When YPb2 (Cmcm) is measured, the volume is 27.77 Å³/atom (diffraction).
Q: What does BLYP give for YPb2 (P6/mmm)?
A: The volume is 32.5 A^3/atom.

Task: estimate the MACE-MPA-0 (machine-learned potential) result for ordered NiSe0.5Te0.5 (P-6m2).
Answer: volume 17.3 A^3/atom

Task: estimate the rigid-ion Morse (force field) result for Ba3ZrTi2O9 (P4mm) (remark: doubtful).
Answer: volume 13.5 A^3/atom

Task: estimate the r2SCAN+rVV10 result for NbWS3Se (P3m1).
Answer: volume 19.5 A^3/atom

Q: What does DFT-r2SCAN give for ordered Ge0.5Si0.5O2 (C222_1)?
A: The volume is 15.3 A^3/atom.

Q: What does MS2 give for rock-salt hafnium carbide (Fm-3m)?
A: The volume is 12.4 A^3/atom.

Q: What does DFT-PBEsol give for In3Cu5O4 (Pm) (at 4 GPa)?
A: The volume is 14.0 A^3/atom.

Q: What does SevenNet-0 (machine-learned potential) give for Li2CrSe2 (P-4m2)?
A: The volume is 22.1 A^3/atom.

Task: estimate the DFT-PBEsol result for ordered Mg0.25Cd0.5Zn0.25S (Pm) (+2.4% biaxial strain in the (001) plane).
Answer: volume 23.3 A^3/atom

Q: What does PET-OMat-S (machine-learned potential) give for RuCo2NiSi8 (P2/m) (+0.5% biaxial strain in the (001) plane)?
A: The volume is 13.7 A^3/atom.

Q: What does DFT-PBE give for Co7P5As2 (Cmc2_1)?
A: The volume is 12.5 A^3/atom.

Task: estimate the PBE+D3(BJ) result for ordered In0.75Ga0.25Se0.75S0.25 (P3m1) (-0.5% biaxial strain in the (0001) plane).
Answer: volume 27.0 A^3/atom

As measured, unstrained AlCl3 (C2/m) has a volume of 22.09 Å³/atom (diffraction).
Task: estimate the PBE+D3(BJ) result for aluminium chloride (C2/m) (-2% biaxial strain in the (001) plane).
Answer: volume 21.5 A^3/atom

As measured, FeS (P-62c) has a volume of 15.08 Å³/atom (294 K, diffraction).
Task: estimate the DFT-PBEsol result for iron(II) sulfide (P6_3/mmc).
Answer: volume 11.7 A^3/atom

Q: What does DFT-PBEsol give for TlAuNSb (R3m) (at 3 GPa)?
A: The volume is 20.8 A^3/atom.

Q: What does PW91 give for SiIn (I-4m2) (at 2 GPa)?
A: The volume is 21.4 A^3/atom.

Task: estimate the PW91 result for FeCoPtNi (Pmmm) (+1.6% biaxial strain in the (001) plane).
Answer: volume 12.7 A^3/atom

Q: What does PET-MAD-S 1.6 (machine-learned potential) give for ordered Cd0.5Zn0.5Se0.5Te0.5 (R3m) (+1.6% biaxial strain in the (0001) plane)?
A: The volume is 29.3 A^3/atom.

Q: What does CHGNet 0.3.0+D3(BJ) (machine-learned potential) give for ordered Hf0.5Zr0.25Ti0.25O2 (I-4) (-2.4% biaxial strain in the (100) plane)?
A: The volume is 10.7 A^3/atom.

In the lab, TiNi (P21/m) shows a volume of 13.64 Å³/atom (diffraction).
Task: estimate the DFT-PBEsol result for B2 TiNi (Pm-3m).
Answer: volume 13.1 A^3/atom

Q: What does DFT (LDA) give for Mo2RhNiAl4 (R-3m) (at 8 GPa)?
A: The volume is 12.9 A^3/atom.

Q: What does MEAM (force field) give for Ti4C3 (R3m) (+2% uniaxial strain along [0001]) (remark: doubtful: it relaxed to a cell whose proportions differ from the given one's by over 8%)?
A: The volume is 12.1 A^3/atom.

Task: estimate the SevenNet-0 (machine-learned potential) result for Mg5Cd3S8 (P-4) (-0.5% uniaxial strain along [100]).
Answer: volume 24.2 A^3/atom

Task: estimate the DFT-PBEsol result for CsRbO (F-43m).
Answer: volume 27.3 A^3/atom